orthorhombic VSnO₄ in Cmmm, no. 65 by DFT (PBEsol) → density of states within about 0.2 eV of the Fermi energy 0.315 states/eV per atom, spin polarization near EF 99.99 %, max. atomic spin moment ms 1.000 Bohr magnetons
CuAu-ordered GaAlN2 in P-4m2, +1% biaxial strain in the (001) plane by GW (G₀W₀@PBE) → theoretical band-gap energy 4.04 eV
Cd3HgS2Se2 in Pmm2, +0.75% biaxial strain in the (100) plane by PBE+D3(BJ) → hole effective mass (harmonic mean over directions) 0.125 m_e, strain energy Es 0.722 meV/atom, mean in-plane normal stress in the tension-positive convention 0.570 GPa
orthorhombic NbMoN₂ in Pmm2, no. 25, (001) biaxial strain, ε = -1.2% by DFT (PBEsol) → density of states within about 0.2 eV of the Fermi energy 0.373 states/eV per atom, strain energy Es 7.953 meV/atom, mean in-plane normal stress in the tension-positive convention -10.04 GPa
orthorhombic CsCu₂Br₃ in Cmcm, no. 63, (001) biaxial strain, ε = -3.6% by PBE+D3 (remark: doubtful: it relaxed to a cell whose proportions differ from the given one's by over 8%) → strain energy Es -1.942 meV/atom, mean in-plane normal stress in the tension-positive convention 0.120 GPa
hexagonal H₄NF by PBEsol+D3 → volume 9.7 Å³ per atom [experiment: volume = 10.17 Å³/atom (diffraction)]
δ-WN in P-6m2 by r2SCAN+rVV10 → compression modulus 422 GPa [experiment: bulk modulus = 383 GPa]
tetragonal Be₃CoO₄ in I4̄2m, no. 121 by r2SCAN+rVV10 → conduction-band effective mass 1.03 m_e
orthorhombic Ba₂SnTiO₆ in Amm2, no. 38, +3% uniaxial deformation along [010] by rigid-ion Morse (force field) (remark: doubtful) → volume 13.7 Å³ per atom
hexagonal Ge₃Sn₃N₈ in P6̄, no. 174, under 10 GPa pressure by DFT (PBE) → volume 13.4 Å³ per atom
BaCaTi2O6 in Fm-3m, +1.5% biaxial strain in the (111) plane by DFT (PBEsol) (remark: doubtful: the result may have an error that comes from the set-up or the analysis) → hole effective mass (harmonic mean over directions) 1.212 m_e
trigonal LaYMn₂O₆ in P3̄m1, no. 164 by DFT (PBEsol) → max. atomic spin moment ms 3.060 Bohr magnetons
Mn3Co3Ga2N2 in Pmmm, -1% biaxial strain in the (100) plane by DFT (PBEsol) → density of states within about 0.2 eV of the Fermi energy 0.847 states/eV per atom, spin polarization near EF -2.67 %, max. atomic spin moment ms 1.131 Bohr magnetons, strain energy Es 3.078 meV/atom, mean in-plane normal stress in the tension-positive convention -5.298 GPa
rock-salt SnTe, (001) biaxial strain, ε = +1% by DFT-LDA (remark: without LO-TO splitting) → maximum zone-center phonon frequency (no LO-TO splitting) 28 1/cm [experiment: unstrained SnTe (rock salt, Fm-3m): zone-centre TO phonon = 3.2 meV (4 K)]
monoclinic Ti₂HfMoC₄ in P2/m, no. 10, +2.4% uniaxial deformation along [001] by PET-OMat-S (machine-learned potential) → strain energy Es 8.268 meV/atom, stress along the uniaxial loading direction (positive for tension) 10.15 GPa
cubic Al₃GaAs₄ in P4̄3m, no. 215, (111) biaxial strain, ε = -1.5% by DFT (PBEsol) → volume 22.4 Å³ per atom